TaVS5 (I4mm) was studied in PET-MAD-S 1.6 (machine-learned potential), where its mean atomic volume equals 31.6 A^3/atom.
Within PBE, YSc$_4$N$_5$ (No. 71) (under biaxial strain of -1% in the (100) plane) is found to have a mean atomic volume of 12.0 A^3/atom.
GaAlP2 (P-4m2) (+1% biaxial strain in the (001) plane) was studied in MACE-MPA-0 (machine-learned potential), where its strain energy per atom equals 1.492 meV atom⁻¹ and its mean in-plane stress (negative in compression) equals 1.140 GPa.
Within PET-OMAD-S+D3(BJ) (machine-learned potential), Bi2TeSe (P3m1) (+1.5% uniaxial strain along [11-20]) is found to have a strain energy per atom of 0.537 meV atom⁻¹ and a longitudinal stress in uniaxial tension (+) or compression (−) of 0.395 GPa.
TlBi (No. 221) was studied in PET-OMAD-S (machine-learned potential), where its mean atomic volume equals 29.4 A^3/atom.
CdSnGe2O7 (C2) was studied in GW (G0W0@PBEsol), where its calculated direct band gap equals 3.884 eV.
An isolated sheet of GaTe (isotropic in-plane strain of +0.75%) was studied in PBEsol (remark: without LO-TO splitting), where its maximum zone-center phonon frequency (no LO-TO splitting) equals 286 cm^-1.
Within TPSS, In$_3$GaSe$_4$ (No. 121) is found to have a mean atomic volume of 26.6 A^3/atom.
Within PET-MAD-S 1.6 (machine-learned potential), LuAlTa$_2$Se$_8$ (No. 8) is found to have an incompressibility of 54 GPa.
FeGaO$_3$ (No. 155) was studied in PBEsol (remark: not the ground state), where its net magnetization equals 0.97 μB per atom. Experimentally, FeGaO3 (orthorhombic Pc2_1n, Pna21) has a saturation moment per atom of 0.09 μB (ceramic, 5 K, vibrating sample magnetometry).
Within r2SCAN, Pb$_3$HfZrTiO$_9$ (No. 156) (under biaxial strain of -1% in the (0001) plane) (remark: doubtful) is found to have an electron effective mass m* of 1.41 m_e.
Within PBE, RuNiAl$_2$ (No. 123) (under biaxial strain of +1.6% in the (001) plane) is found to have a unit cell dimension a of 3.050 Å, a lattice constant c of 5.663 Å, a ρ of 6.737 g/cc, an average distance from each atom to its closest neighbor of 2.577 Å, a minimum distance from Al to its nearest neighbors of 2.575 Å and a distance from aluminum to the furthest atom in its first coordination sphere of 3.050 Å.
Within PBEsol, CoAgSi2 (Pmc21) (-3% biaxial strain in the (100) plane, other dimensions held) is found to have an electronic density of states near the Fermi level (within about 0.2 eV) of 0.333 states/eV per atom, a strain energy per atom of 27.82 meV atom⁻¹ and a mean in-plane stress (negative in compression) of -11.37 GPa.
Within PBEsol, Ti$_2$CN (No. 25) (+1.6% uniaxial strain parallel to [010]) is found to have a mean atomic volume of 10.1 A^3/atom.
Ge2SbGaTe5 (P3m1) (P3m1 order with 40% unlike pairs) was studied in rev-vdW-DF2, where its unit cell dimension a equals 4.176 Å, its lattice constant c equals 17.07 Å, its ρ equals 6.280 g/cc and its average distance from each atom to its closest neighbor equals 2.899 Å.
Within MACE-MPA-0 (machine-learned potential), TiTaRuCo$_5$ (No. 25) (biaxially strained by +2% in the (100) plane, cell otherwise fixed) is found to have a strain energy per atom of 14.18 meV atom⁻¹ and a mean in-plane stress (negative in compression) of 8.765 GPa.
Within PBE, BaMgHfTiO6 (F-43m) is found to have a mean atomic volume of 13.3 A^3/atom.
Within vdW-DF-cx, Pb$_2$ZrSnO$_6$ (No. 123) (remark: doubtful: it includes the strain energy of another functional's geometry) is found to have a formation energy of -2.06 eV atom⁻¹.
NaLaPb$_2$O$_6$ (No. 121) was studied in PBE (remark: doubtful: the gap is so narrow that the bands may be crossed or inverted), where its calculated electronic band gap equals 0.06 eV.
diamond cubic Si (Fd-3m) was studied in LDA, where its calculated direct band gap equals 2.618 eV. In the lab, Si (Fd-3m) shows a smallest direct gap of 3.4 eV (300 K).
Li2TaNbO6 (R-3) (+3% uniaxial strain along [11-20]) was studied in GLLB-SC, where its calculated electronic band gap equals 5.10 eV.
Within PBEsol, MgS (No. 186) (under biaxial strain of +1% in the (0001) plane) is found to have a unit cell dimension a of 4.043 Å, a lattice constant c of 25.79 Å, a ρ of 2.051 g/cc, an average distance from each atom to its closest neighbor of 2.452 Å, a minimum distance from Mg to its nearest neighbors of 2.445 Å and a distance from magnesium to the furthest atom in its first coordination sphere of 2.460 Å. Experimentally, unstrained MgS (cubic, Fm-3m) has a density of 2.68 g/cm³ (theoretical density).
Sn$_9$Si$_7$ (No. 35) (under biaxial strain of -0.8% in the (001) plane) was studied in PBEsol, where its mean atomic volume equals 27.4 A^3/atom.
TiAgSi$_2$ (No. 129) was studied in PBEsol, where its formation energy equals -0.33 eV atom⁻¹.
ZnIn2Se4 (I-4) (-2% biaxial strain in the (001) plane) was studied in PBE, where its strain component in the direction normal to (001) equals 1.891 %.
W$_4$S$_3$Se$_5$ (No. 156) was studied in rev-vdW-DF2, where its formation energy equals -0.71 eV atom⁻¹.
Within LDA+U, NaFeO$_2$ (No. 12) (biaxially strained by +1% in the (100) plane, cell otherwise fixed) is found to have a maximum spin magnetic moment on a single atom of 4.149 Bohr magnetons. As measured, unstrained NaFeO2 (β, Pna21) has an ordered moment of 4.2 μB (for Fe, 290 K).
Bi$_2$Al$_4$O$_9$ (No. 55) (biaxially strained by +2% in the (001) plane, cell otherwise fixed) was studied in PBE0@PBE, where its calculated electronic band gap equals 4.88 eV.
BeSO4 (F-43m) was studied in HSE06, where its calculated electronic band gap equals 7.84 eV.
GeSb$_2$Se$_2$Te$_2$ (No. 119) was studied in AM05 (remark: doubtful: it includes the strain energy of another functional's geometry), where its formation energy equals -0.04 eV atom⁻¹.
Within PBEsol, CsSrI$_3$ (No. 221) is found to have a formation energy of -1.81 eV atom⁻¹.
Within HSE06, Al2PAs (P-4m2) is found to have a calculated electronic band gap of 2.14 eV.